Formula	Symmetry	Case	lab value	Method	Remark	Highest zone-center phonon [cm⁻¹]
Ga₂SSe	-	nanosheet, under an in-plane biaxial strain of +1%	-	DFT-PBE	without LO-TO splitting	327
AgLi₂P	P6₃/mmc	-	-	MACE-MPA-0 (machine-learned potential)	without LO-TO splitting	410
CuAu-type NiPt	-	-	-	SevenNet-l3i5 (machine-learned potential)	without LO-TO splitting	251
WMoS4	P-6m2	-	-	optB88-vdW	without LO-TO splitting	451
Mg₃SSe₂	I4̄m2	-	-	SevenNet-0 (machine-learned potential)	without LO-TO splitting	318
GaP	F-43m	on the lattice of InP	unstrained GaP (zincblende, F-43m): highest zone-centre phonon 365 cm⁻¹ (quoted experimental phonon frequency)	PET-OMAD-S (machine-learned potential)	without LO-TO splitting	259
Al₂GaK	F4̄3m	-	-	DFT-PBEsol	without LO-TO splitting	232
B1 NSc	-	+2.25% shear deformation between [001] and [110]	NSc (Fm-3m): highest zone-centre phonon 340.7 cm⁻¹ (film, spectroscopic ellipsometry)	DFT-PBE	without LO-TO splitting	287
O₄TiZr	I4₁/amd	-	O4TiZr (alloy, Pbcn): highest zone-centre phonon 799 cm⁻¹ (Raman spectroscopy)	DFT-PBEsol	without LO-TO splitting	899
Hg₂STe	P6₃mc	-	-	PET-OMat-S (machine-learned potential)	without LO-TO splitting	239
PtS₂	P3̄m1	under uniaxial strain of +0.8% in the [11̄00] direction	PtS2 (P-3m1): highest zone-centre phonon 343 cm⁻¹ (film, Raman)	PBE+D3(BJ)	without LO-TO splitting	331
GeTe₂Zn	R3̄m	-	-	PET-MAD-S 1.6 (machine-learned potential)	without LO-TO splitting	177
AlCu	Pm3̄m	-	-	PET-OMat-S (machine-learned potential)	without LO-TO splitting	246
CoAu2InSb	P3m1	-	-	SevenNet-l3i5 (machine-learned potential)	without LO-TO splitting	166
PbSi₆Sn	P4̄2m	lattice fixed to that of SnGeSi₆	-	DFT-PBE	without LO-TO splitting	485
Mn₃TlZn₂	P4/mmm	-	-	PET-OMat-S (machine-learned potential)	without LO-TO splitting	210
BaO₆PbSn₂	Amm2	-	-	DFT-PBEsol	without LO-TO splitting	692
BGa₃P₃Sb	P3m1	-	-	PET-OMat-S (machine-learned potential)	without LO-TO splitting	571
hexagonal diamond Sn	-	-	Sn (β-Sn, I41/amd): highest zone-centre phonon 126.6 cm⁻¹ (Γ5 mode, zero-pressure value of fit to pressure data, Raman spectroscopy)	DFT-PBE	without LO-TO splitting	184
SnPb4Ge5	I-4	-	-	PET-OMAD-S (machine-learned potential)	without LO-TO splitting	203
Ca2BiTaO6	I4/m	-	-	MACE-MPA-0 (machine-learned potential)	without LO-TO splitting	778
As₂TiW	Imm2	biaxial ε∥ = +0.5%, (010) plane	-	PET-OMat-S (machine-learned potential)	without LO-TO splitting	318
MgO₃Si	R32	-	MgO3Si (R-3): highest zone-centre phonon 802 cm⁻¹ (powder, 293 K, Raman spectroscopy)	DFT-PBEsol	without LO-TO splitting	817
MgPbS₂	R3̄m	-	-	PET-MAD-S 1.6 (machine-learned potential)	without LO-TO splitting	266